## HfSe2 (space group P21/c), (001) surface, 9.9 Å film
DFT-PBEsol results
calculated band gap: 0.97 eV
experiment: bulk HfSe2 (phase not stated): band gap 1.13 eV (single crystal, 298 K, indirect, E perpendicular to c, optical transmission)

## NbGeSb (space group P4/nmm), (100) surface, 7.4 Å film
DFT-PBE results
calculated band gap: 0.00 eV

## LiMnVO₄ (space group Cmcm)
DFT (LDA) results
remark: not the ground state
calculated band gap: 0.28 eV

## Sn₂SSe (space group Amm2), freestanding sheet, 4 layers
rev-vdW-DF2 results
calculated band gap: 0.49 eV

## (110)-oriented cubic GaN surface, 4.8 Å film
PBE0@PBE results
calculated band gap: 2.98 eV
experiment: bulk GaN (zinc blende, F-43m): band gap 3.28 eV (direct)

## (101̄0)-oriented B4 ZnO surface, 5.6 Å film
HSE06@PBE results
calculated band gap: 3.00 eV
experiment: bulk ZnO (wurtzite, P63mc): band gap 3.4 eV (300 K)

## scotlandite (PbSO₃), (010) face, 8.0 Å film
HSE06@PBE results
calculated band gap: 3.65 eV

## CsSrBrCl₂ (space group P4mm)
DFT-HSE06 results
calculated band gap: 6.02 eV

## TaNbC₂ (space group P6̄m2)
BLYP results
calculated band gap: 0.00 eV

## (010)-oriented PbSnS₂ surface (space group Amm2), 6.1 Å film
HSE06@PBE results
calculated band gap: 1.35 eV
experiment: bulk PbSnS2 (Pnma): optical gap 1.05 eV

## (001)-oriented Au₃Cd₂ surface (space group C2/m), 4.7 Å film
DFT-PBE results
calculated band gap: 0.00 eV

## Ni₃S₂, film with its surfaces parallel to the (101̄1) planes, about 12 Å thick, with Ga for the outermost Ni
revPBE results
calculated band gap: 0.00 eV

## BN, sheet
DFT-HSE06 results
calculated band gap: 5.62 eV

## (001)-oriented PdAu₂ surface (space group I4/mmm), 6.0 Å film
WC results
calculated band gap: 0.00 eV

## SnSSe (space group Pm), freestanding sheet, 2 layers
HSE06@PBE results
calculated band gap: 1.48 eV
experiment: SnSSe (alloy, P-3m1): band gap 1.59 eV (nanostructure, diffuse reflectance)

## CdZnGeO₄ (space group Pmma)
DFT-r2SCAN results
calculated band gap: 1.33 eV